CuV2S4 (Fd-3m)
functional: r2SCANh
mean atomic volume: 17.3 Å3/atom

Ni2NbSn (Fm-3m)
functional: BLYP
mean atomic volume: 15.6 Å3/atom
lab value: volume = 14.74 Å³/atom (diffraction)

matlockite-type lead fluorobromide
functional: SCAN
computed direct band gap: 2.84 eV

rock-salt AgCl (Fm-3m)
functional: HSE06+D3
C33: 75.9 GPa
C44: 5.9 GPa
C66: 5.9 GPa
lab value: C44 = 6.25 GPa (NaCl structure, single crystal, 298 K)

B20 RuGe, at the r²SCAN equilibrium geometry
functional: RPA
ΔEf: -0.28 eV/atom

rhombohedral nickel carbonate (#167)
functional: r2SCAN
ΔEf: -1.41 eV/atom
lab value: formation enthalpy = -694.5 kJ/mol (298.15 K)

L12 Pd₃Sn
functional: rev-vdW-DF2
ΔEf: -0.51 eV/atom

pyrochlore Y2Ti2O7 (Fd-3m), on the r2SCAN structure
functional: DD-r2SCANH with spin-orbit coupling
computed direct band gap: 4.96 eV

beta-palladium hydride
functional: r2SCANh
bulk elastic modulus: 191 GPa
lab value: bulk modulus = 130 GPa (298 K, DAC XRD compression)

AlB2-type vanadium diboride
functional: PBE0
bulk elastic modulus: 317 GPa
lab value: bulk modulus = 322 GPa

filled skutterudite CeFe₄P₁₂
functional: LDA
bulk elastic modulus: 186 GPa
lab value: bulk modulus = 162 GPa (filled skutterudite, high-pressure X-ray diffraction)

β-silver molybdate
functional: BEEF-vdW
ΔEf: -1.22 eV/atom
lab value: formation enthalpy = -840.6 kJ/mol (298.15 K)

triclinic silver dimolybdate
functional: HSEsol
remark: of the electrons alone, at long wavelengths
refraction index: 2.16
linear birefringence: 0.166

monoclinic Ba₂B₆O₉(OH)₄ (#4)
functional: revPBE
mean atomic volume: 10.8 Å3/atom
lab value: volume = 9.86 Å³/atom (296 K, diffraction)

orthorhombic Fe₃Al₂Si₄ (#63)
functional: r2SCAN+rVV10
mean atomic volume: 12.1 Å3/atom
lab value: volume = 12.81 Å³/atom (293 K, diffraction)

rock-salt europium selenide
functional: vdW-DF3-opt2
remark: the same as without the splitting, since it is a metal in vdW-DF3-opt2
maximum Gamma-point phonon wavenumber with the LO-TO correction: 147 cm^-1
lab value: zone-centre LO phonon = 176 cm⁻¹ (cubic, 4.2 K, Raman scattering)